crystal; symmetry; system; method; remark; result; measured
alpha-quartz SiO2; P3221; (0001) surface, 14.7 Å film; PBE+D3; -; conduction band minimum below the vacuum level 4.7 eV; SiO2 (phase not stated): electron affinity = 0.9 eV
InLiAsCl; R3m; (11-20) face, 4.2 Å thick layer; HSE06@PBE; -; E_vac − E_VBM 5.9 eV; -
diaspore-type HGaO2; -; (010) face, 6.0 Å thick layer; DFT-LDA; -; calculated direct gap Eg,dir 2.888 eV; HGaO2 (Pnma): band gap = 4.9 eV (nanostructure, UV-vis absorption)
ordered Pt2Ge1.5Si1.5; P-6m2; V_Ge[0] (6-fold site), 30-atom simulation cell; GGA-PBE; -; mean density of states in a window of roughly ±0.4 eV centred on EF 0.351 states/eV per atom; -
BiTeI; P3m1; sheet, 2 monolayers; revPBE+D3(BJ); doubtful; conduction band minimum below the vacuum level 3.6 eV; -
MoSSe; -; sheet; HSE06@PBE; -; E_vac − E_VBM 5.7 eV; -
YCI; C2/m; C_i[0], 24-atom simulation cell, with respect to the elemental phases; PET-OMAD-S (machine-learned potential); doubtful: it includes the strain energy of another functional's geometry; defect formation energy 2.2 eV; -
GaF3; R-3c; neutral F vacancy, 32-atom cell, F-rich; GGA-PBEsol; doubtful; defect formation energy 5.3 eV; -
hexagonal LaCl3; -; -; r2SCAN+D4; doubtful: it includes the strain energy of another functional's geometry; formation energy -2.8 eV/atom; formation enthalpy = -1072.2 kJ/mol (298 K)
PbCaS2; R-3m; -; PW91; -; "calculated width of the largest electronic gap close to EF 1.822 eV; calculated energy of the lowest unoccupied state relative to the highest occupied state 1.822 eV"; -
Zr2GeSiO8; I-4; Hf substituting for Zr (site 2 of 2), 1 in 4; DFT-LDA; -; "calculated width of the largest electronic gap close to EF 4.203 eV; calculated energy of the lowest unoccupied state relative to the highest occupied state 4.203 eV"; -
ordered Ge0.4Si0.6; Cm; Si_Ge[0] (next to 4 Ge), 30-atom simulation cell; GGA-PBEsol; doubtful: the k-points may have missed a band edge, or a crossing of bands; "calculated width of the largest electronic gap close to EF 0.489 eV; calculated energy of the lowest unoccupied state relative to the highest occupied state 0.489 eV"; -